At the DFT (r2SCAN) level, orthorhombic As<sub>2</sub>SO<sub>6</sub> in P2<sub>1</sub>2<sub>1</sub>2 shows an ε<sub>inf</sub> of 3.24.

At the DFT (r2SCAN) level, KNa2CuO2 in I4mm shows an ε<sub>inf</sub> of 3.15, a lowest optical phonon frequency of 96 cm⁻¹, an ω<sub>max</sub>(Γ) with LO–TO splitting of 713 cm⁻¹ and a frequency of Na vibrating in phase with its periodic images of 220 cm⁻¹.

At the hybrid DFT (HSE06) level, Rb2NaBiF6 in Fm-3m shows an ε<sub>inf</sub> of 2.15, a lowest optical phonon frequency of -66 cm⁻¹ and a phonon ω<sub>max</sub> of 473 cm⁻¹.

At the DFT (r2SCAN) level, Na2HfF6 in P21/c shows an ε<sub>inf</sub> of 2.05, a wavenumber of the lowest optical phonon at the Γ point of 31 cm⁻¹ and an ω<sub>max</sub>(Γ) with LO–TO splitting of 580 cm⁻¹.

According to DFT (r2SCAN), rhombohedral TmAl<sub>3</sub>B<sub>4</sub>O<sub>12</sub> in R32 has an ε<sub>inf</sub> of 3.07, a wavenumber of the lowest optical phonon at the Γ point of 76 cm⁻¹ and an ω<sub>max</sub>(Γ) with LO–TO splitting of 1471 cm⁻¹.

According to DFT (r2SCAN), rhombohedral ScCdRbTe<sub>3</sub> in R3m has an ε<sub>inf</sub> of 6.86, a lowest optical phonon frequency of 31 cm⁻¹, an ω<sub>max</sub>(Γ) with LO–TO splitting of 231 cm⁻¹, a refractive index for light polarised along the slowest principal axis of 2.73 and a largest principal Born effective charge of Sc of 4.59 e.

At the DFT (r2SCAN) level, rhombohedral sodium hexafluorobismuthate (NaBiF6) in R-3 shows an ε<sub>inf</sub> of 2.08, a wavenumber of the lowest optical phonon at the Γ point of 87 cm⁻¹ and an ω<sub>max</sub>(Γ) with LO–TO splitting of 598 cm⁻¹.

According to DFT (r2SCAN), Na2TaSbO6 in P21/c has an ε<sub>inf</sub> of 4.22, a wavenumber of the lowest optical phonon at the Γ point of 80 cm⁻¹, an ω<sub>max</sub>(Γ) with LO–TO splitting of 939 cm⁻¹ and a mean wavenumber of the polar vibrational modes of 112 cm⁻¹.

According to DFT (r2SCAN), orthorhombic Sm<sub>2</sub>KSb<sub>3</sub>Se<sub>8</sub> in Pnma has an ε<sub>inf</sub> of 13.23.

At the DFT (r2SCAN) level, cubic YSr<sub>2</sub>SbO<sub>6</sub> in Fm-3m shows an ε<sub>inf</sub> of 3.67.

At the hybrid DFT (HSE06) level, monoclinic YLiO<sub>2</sub> in P2<sub>1</sub>/c shows an ε<sub>inf</sub> of 3.27, a wavenumber of the lowest optical phonon at the Γ point of 124 cm⁻¹ and an ω<sub>max</sub>(Γ) with LO–TO splitting of 725 cm⁻¹.

According to DFT (r2SCAN), Rb2Ni3Se4 in Fmmm has an ε<sub>inf</sub> of 7.22.

At the DFT (r2SCAN) level, monoclinic ZrPtSe<sub>4</sub> in P2/c shows an ε<sub>inf</sub> of 13.05.

According to hybrid DFT (HSE06), cubic CaCs<sub>2</sub>GeF<sub>6</sub> in Fm-3m has an ε<sub>inf</sub> of 2.48, a wavenumber of the lowest optical phonon at the Γ point of 68 cm⁻¹ and an ω<sub>max</sub>(Γ) with LO–TO splitting of 423 cm⁻¹.

At the DFT (r2SCAN) level, trigonal Na<sub>3</sub>ScB<sub>2</sub>O<sub>6</sub> in P-3m1 shows an ε<sub>inf</sub> of 2.74, a lowest optical phonon frequency of -136 cm⁻¹ and an ω<sub>max</sub>(Γ) with LO–TO splitting of 1413 cm⁻¹.

According to DFT (r2SCAN), LiPO3 in R-3 has an ε<sub>inf</sub> of 2.04.

According to DFT (r2SCAN), Na3TaO4 in P2/c has an ε<sub>inf</sub> of 3.15, a wavenumber of the lowest optical phonon at the Γ point of 80 cm⁻¹ and an ω<sub>max</sub>(Γ) with LO–TO splitting of 767 cm⁻¹.

At the DFT (r2SCAN) level, orthorhombic BiB<sub>3</sub>O<sub>6</sub> shows an ε<sub>inf</sub> of 4.15, a wavenumber of the lowest optical phonon at the Γ point of 47 cm⁻¹, an ω<sub>max</sub>(Γ) with LO–TO splitting of 1331 cm⁻¹ and a mean wavenumber of the polar vibrational modes of 107 cm⁻¹. When BiB3O6 (monoclinic, C2) is measured, the electronic permittivity is 3.3 (single crystal, along c, 300 K, polarized IR reflectivity).

At the DFT (r2SCAN) level, tetragonal BiCa<sub>4</sub>SbO in I4mm shows an ε<sub>inf</sub> of 8.12, a wavenumber of the lowest optical phonon at the Γ point of 71 cm⁻¹, an ω<sub>max</sub>(Γ) with LO–TO splitting of 375 cm⁻¹ and a mean wavenumber of the polar vibrational modes of 130 cm⁻¹.

According to DFT (r2SCAN), rhombohedral NaPF<sub>6</sub> in R-3 has an ε<sub>inf</sub> of 1.61.

According to DFT (r2SCAN), cubic SrGeO<sub>3</sub> in Pm-3m has an ε<sub>inf</sub> of 4.28, a wavenumber of the lowest optical phonon at the Γ point of 181 cm⁻¹, an ω<sub>max</sub>(Γ) with LO–TO splitting of 745 cm⁻¹ and a mean wavenumber of the polar vibrational modes of 250 cm⁻¹.

At the hybrid DFT (HSE06) level, Na2TiO3 in Imm2 shows an ε<sub>inf</sub> of 3.14, a wavenumber of the lowest optical phonon at the Γ point of 184 cm⁻¹ and an ω<sub>max</sub>(Γ) with LO–TO splitting of 917 cm⁻¹.

According to DFT (r2SCAN), LiBTe2 in I-42d has an ε<sub>inf</sub> of 7.24.

According to DFT (r2SCAN), monoclinic Sn<sub>3</sub>O<sub>4</sub> in C2/m has an ε<sub>inf</sub> of 6.02.